When RuCoNi (P3m1) is calculated with DFT (r2SCAN) (remark: without LO-TO splitting), the highest phonon wavenumber at q = 0 (without LO–TO splitting) is 289 cm⁻¹.
When triclinic C₂₈H₂₄N₂O₄Te₄ (P-1) is calculated with r²SCAN+D3(BJ) (remark: doubtful), the directional harmonic mean hole mass ⟨1/mh*⟩⁻¹ is 2.074 m_0.
When triclinic C₂₆H₈Br₂F₁₄N₂O₄ (P-1) (under an applied pressure of 1 GPa) is calculated with r²SCAN+D3(BJ), the effective mass of electrons is 2.18 m_0.
When monoclinic BaTeF₆ (C2/m) is calculated with DFT-PBEsol, the calculated density is 3.067 g/cm3, the mean nearest-neighbour (NN) spacing is 2.163 Å, the lattice parameter a is 11.46 Å, the unit-cell parameter b is 6.620 Å, the length of lattice vector c is 6.620 Å and the angle β between the conventional lattice vectors a and c is 125.3 °.
We ran DFT-PBEsol on tetragonal Fe₄TiSi₃ (P4/mmm) ((001) biaxial strain, ε = +2%) and found that its volume is 11.0 Å3/atom.
When Y4SnSbS2 (P2/m) (-1.6% biaxial strain in the (010) plane) is calculated with DFT (r2SCAN), the density of states within about 0.2 eV of the Fermi energy is 0.277 states/eV per atom, the elastic strain energy is 5.631 meV atom⁻¹ and the average in-plane stress (tensile positive) is -2.298 GPa.
When triclinic C₁₀H₁₂N₄O₅S (P1) is calculated with DFT (LDA) (remark: doubtful: it includes the strain energy of another functional's geometry), the heat of formation is -0.54 eV/atom.
When monoclinic indium oxide (C2/m) (fixed Sc₂O₃ cell) is calculated with DFT (r2SCAN), the directional harmonic mean hole mass ⟨1/mh*⟩⁻¹ is 1.167 m_0.
When CoMoIrRh (Pmmm) is calculated with hybrid DFT (HSE06), the density of states within about 0.2 eV of the Fermi energy is 0.707 states/eV per atom, the mean Fermi velocity ⟨vF⟩ is 3.952 10⁵ m/s, the polycrystalline shear modulus in the Voigt-Reuss-Hill approximation is 169.1 GPa, the VRH Young's modulus is 432.4 GPa, the Poisson's ratio νH in the Hill approximation is 0.279 and the longitudinal sound speed in the polycrystalline material is 6.219 km/s.
We ran DFT (r2SCAN) on orthorhombic Sc₈Ru₆CoRh (Cmmm) (under uniaxial strain of +4.5% in the [010] direction) and found that its maximum first-shell bond length around ruthenium is 2.795 Å and its mean transverse normal strain is -1.123 %.
When orthorhombic CBr₂Se₄ (Pna2₁) is calculated with DD-r²SCANH, the calculated Eg is 2.75 eV.
We ran PET-OMAD-S (machine-learned potential) on BaAu2P4 (Fddd) (at 2 GPa) and found that its volume is 21.0 Å3/atom. In experiments on BaAu2P4 (Fddd) at ambient pressure, the volume is 22.54 Å³/atom (293 K, diffraction).
We ran DFT (r2SCAN) on trigonal V₃MnGa₂C₂ (P-3m1) (P-3m1 ordering, 0% unlike pairs) and found that its volume is 11.7 Å3/atom.
When cubic GdPdBi (F-43m) is calculated with DFT-PBEsol, the volume is 24.7 Å3/atom.
When monoclinic ordered SrAuIn₀.₅Ga₂.₅ (C2) is calculated with DFT (r2SCAN), the heat of formation is -0.58 eV/atom.
We ran DFT (LDA) on orthorhombic ordered Ga₀.₅Al₀.₅P₀.₅As₀.₅ (Pmm2) ((100) biaxial strain, ε = +2.25%) and found that its lowest Γ-point phonon frequency excluding acoustic modes (imaginary reported as negative) is 98.72 cm⁻¹.
We ran DFT (LDA) on W4NbMo5 (P4/mmm) (remark: doubtful: it includes the strain energy of another functional's geometry) and found that its heat of formation is -0.03 eV/atom.
We ran PBEsol+DMFT on monoclinic TiSn₃S₄Te₄ (C2) and found that its largest lasting magnetic moment of any d shell in the paramagnetic regime is 0.031 μB, its instantaneous d-shell moment (maximum over sites) is 1.481 μB and its quasiparticle mass enhancement is 1.019.
We ran HSE06@PBE on monoclinic ordered Mg₀.₅Zn₀.₅O (Cm) and found that its calculated Eg is 3.65 eV. Experiment gives Mg0.5Zn0.5O (alloy, P63mc) a band gap of 4.5 eV (film).
When tetragonal Ti₁₀Mn₈FeCo (I4/mmm) is calculated with DFT (r2SCAN) (remark: doubtful: the cells may be in different spin or electronic states, so their differences needn't come from the stated change), the density of states within about 0.4 eV of the Fermi energy is 1.054 states/eV per atom.
When Fe2Ni9Ge (P4/mmm) is calculated with MACE-MPA-0 (machine-learned potential), the bulk modulus B0 is 203 GPa.
We ran hybrid DFT (HSE06) on AlO (Imm2) (on the lattice of GaO) and found that its mean nearest-neighbour (NN) spacing is 1.838 Å and its average distance from the Al site to its 3 nearest neighbors is 1.853 Å.
We ran BEEF-vdW on FeRu7 (Fm-3m) and found that its density of states within about 0.2 eV of the Fermi energy is 1.068 states/eV per atom, its near-EF spin polarization is -17.33 % and its maximum local spin moment is 1.830 μB.
When rhombohedral ordered Mg₀.₄Zn₀.₆S₀.₂Se₀.₈ (R3m) is calculated with hybrid DFT (HSE06), the calculated density is 4.164 g/cm3, the mean nearest-neighbour (NN) spacing is 2.452 Å, the lattice parameter a is 4.057 Å, the length of lattice vector c is 49.75 Å and the average distance from the Mg site to its 4 nearest neighbors is 2.513 Å.